DFT results

trigonal Pb2Sn2SeTe3 (No. 156) was studied in rev-vdW-DF2, where its heat of formation equals -0.18 eV per atom.
TiTaSTe3 (P3m1) was studied in PBEsol+DMFT, where its largest long-lived d-shell local moment in the paramagnetic state equals 0.108 Bohr magnetons, its highest instantaneous on-site magnetic moment of the d electrons equals 1.565 Bohr magnetons and its quasi-particle mass in units of the bare band mass equals 1.053.
tetragonal LiAu8 (No. 139) (same cell size and shape as Pt8Li) was studied in PBEsol, where its K0 equals 298 GPa.
Within r²SCAN, monoclinic C8H8I4 (No. 14) (uniaxial strain ε = +3% along [010]) is found to have a calculated electronic band gap of 2.66 eV.
SrCF (C2/m) (-3% biaxial strain in the (001) plane) was studied in r²SCAN, where its V/N equals 17.1 Å³/atom.
monoclinic CH6N4O4 (No. 14) (P = 6 GPa) was studied in PBEsol+D3 (remark: doubtful), where its hole effective mass (harmonic mean over directions) equals 1.946 m_0.
Within r²SCAN, V4O9 (Pnma) (+1.5% uniaxial strain along [010], other dimensions held) is found to have a net spin moment of 0.15 μB per atom.
Within HSE06+D3, hexagonal tungsten disulfide (No. 187) ((0001)-plane biaxial strain: -0.75%) is found to have a (0001) out-of-plane strain of 0.215 %.
Within HSE06, Al4As3Sb (R3m) (-1% uniaxial strain along [0001]) is found to have a calculated smallest direct gap of 1.525 eV, a hole effective mass (harmonic mean over directions) of 0.273 m_0, a total energy per atom referenced to zero strain of 0.986 meV per atom and a uniaxial stress (tension positive) of -1.246 GPa.
Within PBEsol+D3(BJ), tetragonal GaAuSe2 (No. 115) (remark: without LO-TO splitting) is found to have a highest phonon wavenumber at q = 0 (without LO–TO splitting) of 254 cm^-1.
monoclinic Cr4CP3 (No. 5) (P = 8 GPa) was studied in optB88-vdW, where its density of states within about 0.4 eV of the Fermi energy equals 0.633 states/eV per atom.
Within MACE-MPA-0 (machine-learned potential), cubic OsMoTa2 (No. 225) is found to have a V/N of 16.4 Å³/atom.
monoclinic GeIBr2 (No. 12) was studied in rev-vdW-DF2 (remark: doubtful), where its electron effective mass m* equals 1.05 m_0.
Within PBEsol, tetragonal Cu5Rh3 (No. 119) is found to have a heat of formation of 0.07 eV per atom.
Within r²SCAN, orthorhombic GaIn3Pt10Y2 (No. 38) is found to have a density of states within about 0.4 eV of the Fermi energy of 0.270 states/eV per atom.
Experiment gives unstrained HfN (Fm-3m) a band gap of 0 eV (a metal, no gap). HfN (P63/mmc) (-2.25% uniaxial strain along [0001]) was studied in HSE06, where its calculated electronic band gap equals 0.00 eV.